Simulation summary

Task: estimate the r²SCAN+U result for YTiSi2O7 (space group C2).
Answer: B/G 2.39, longitudinal speed of sound 7.96 km s⁻¹, speed of sound (transverse waves) 4.13 km s⁻¹, mean sound speed 4.62 km s⁻¹, Debye temperature θ_D 603 K and minimum phonon thermal conductivity 1.7 W/(m·K)

Q: What does r²SCAN give for ZrPdAgAl (space group F-43m)?
A: The Zr 4d partial density of states at the Fermi level per eV per Zr atom is 0.77, the Pd 4d partial density of states at the Fermi level per eV per Pd atom is 0.18, the Ag 4d partial density of states at the Fermi level per eV per Ag atom is 0.086 and the Al 3p partial density of states at the Fermi level per eV per Al atom is 0.29.

Q: What does r²SCAN+U give for Fr2Np3O8(TeO3)2 (space group P-1)?
A: The distance to the convex hull is 1 meV atom⁻¹ and the calculated density is 6.43 g/cm3.

Task: estimate the r²SCAN result for La4AgIn (space group P4/mmm).
Answer: ħω_p 2.84 eV, root-mean-square Fermi velocity 3.57 ×10⁵ m/s, ρ_0λ product 23.6 ×10⁻¹⁶ Ω m², plasma frequency along the direction where it is lowest 1.15 eV, ħω_p (max) 3.38 eV and resistivity scaling figure of merit ρλ for the best axis 17.0 ×10⁻¹⁶ Ω m²

Q: What does r²SCAN+rVV10 give for C28H34CdN6O10 (space group P-1)?
A: The avg. Bader charge (N) is -1.34 e, the avg. Bader charge (H) is 0.23 e, the avg. Bader charge (Cd) is 1.36 e, the avg. Bader charge (C) is 0.41 e and the avg. Bader charge (O) is -1.26 e.

Task: estimate the r²SCAN result for ScRhPt6 (space group P4/mmm).
Answer: logarithmic volume derivative of the magnetic moment 2.55 and bulk modulus 234 GPa

Task: estimate the r²SCAN shifted to the HSE06 gap result for MgMnSe2 (space group P4/mmm).
Answer: theoretical blueshift of the absorption onset from the bandgap 0.48 eV, direct optical absorption onset E_onset at 10 μm⁻¹ 3.38 eV, direct contribution to the absorption coefficient at 589 nm 0.00 per μm and η_max of an ideal 0.5 μm thick solar cell (direct transitions only) 5.4 %

Q: What does r²SCAN give for MnAm2O2Se2 (space group P-4m2)?
A: The magnitude of the Mn spin magnetic moment with spin-orbit coupling is 4.17 μB and the magnitude of the Am spin magnetic moment with spin-orbit coupling is 5.20 μB.

Task: estimate the r²SCAN result for La3In4Si (space group I4/mcm).
Answer: ħω_p 2.20 eV, root-mean-square Fermi velocity 2.72 ×10⁵ m/s, ρ_0λ product 31.5 ×10⁻¹⁶ Ω m², plasma frequency along the direction where it is lowest 2.19 eV, ħω_p (max) 2.21 eV and resistivity scaling figure of merit ρλ for the best axis 31.4 ×10⁻¹⁶ Ω m²

Task: estimate the r²SCAN result for Cr5B2P (space group I4/mcm).
Answer: average QTAIM atomic volume of Cr 9.5 Å^3, average QTAIM atomic volume of B 8.9 Å^3 and average QTAIM atomic volume of P 15.1 Å^3

In the lab, UIn3 (Pm-3m) shows a volume of 24.35 Å³/atom (diffraction).
Task: estimate the r²SCAN result for L12 UIn3.
Answer: volume per atom 24.8 Å3/atom

Q: What does r²SCAN+rVV10 give for C14H10O2N2Cl2 (space group P-1)?
A: The electron effective mass m_e* (17° off the b-axis) is 2.3 m0, the conduction-band effective mass at 18° from the normal to the (001) plane is 8.3 m0 and the effective mass of electrons at an angle of 6° to the normal of the (100) plane is 20 m0.